DFT results

Q: What does DFT-PBE give for Fe₂Ni (#69)?
A: The mean atomic volume is 11.4 Å3/atom.

Task: estimate the GLLB-SC result for a sheet of HSnPO3.
Answer: calculated bandgap 6.56 eV

In the lab, Cu (Fm-3m) shows a volume of 11.49 Å³/atom (180 K, diffraction).
Q: What does SevenNet-l3i5 (machine-learned potential) give for Cu (#63)?
A: The mean atomic volume is 12.4 Å3/atom.

Task: estimate the MACE-MPA-0 (machine-learned potential) result for B3AlN4 (P-43m).
Answer: mean atomic volume 7.1 Å3/atom

Q: What does DFT-PBEsol give for a two-dimensional structure of ZrNCl (+2.4% in-plane biaxial strain)?
A: The ionization energy is 6.61 eV.

Task: estimate the DFT (LDA) result for SnSi3 (P3m1) (-1.6% uniaxial strain along [11-20]).
Answer: mean atomic volume 22.7 Å3/atom

Q: What does DFT-PBEsol give for MoSi2-type AlAu₂ (remark: without LO-TO splitting)?
A: The highest Γ-point phonon frequency is 202 cm^-1.

Task: estimate the DFT-PBEsol result for a two-dimensional structure of MnPSe₃ (remark: not the ground state).
Answer: density of states within about 0.2 eV of the Fermi energy 0.419 states/eV per atom, spin polarization ratio near the Fermi energy 61.18 % and highest spin moment of any atom 3.906 μB